Crystal  Space group  System  Theory  Result  measured
Li<sub>2</sub>BiCoO<sub>4</sub>  Cm, no. 8  -  r²SCAN  largest local magnetic moment (spin contribution) 2.770 μB  -
SrFe<sub>3</sub>V<sub>4</sub>O<sub>12</sub>  C2/m, no. 12  -  r²SCAN  largest local magnetic moment (spin contribution) 3.700 μB  -
LiLaVO<sub>4</sub>  P4/nmm, no. 129  ferromagnetic (100) sheets with alternating magnetization  GGA-PBE  largest local magnetic moment (spin contribution) 0.535 μB; energy relative to the ferromagnetically initialized configuration 10.41 meV per V atom  -
BaMnSb<sub>2</sub>  I4/mmm, no. 139  -  PBE+U  largest local magnetic moment (spin contribution) 4.366 μB  ordered moment = 3.95 μB (for Mn, at 4 K, by neutron diffraction, on a single crystal)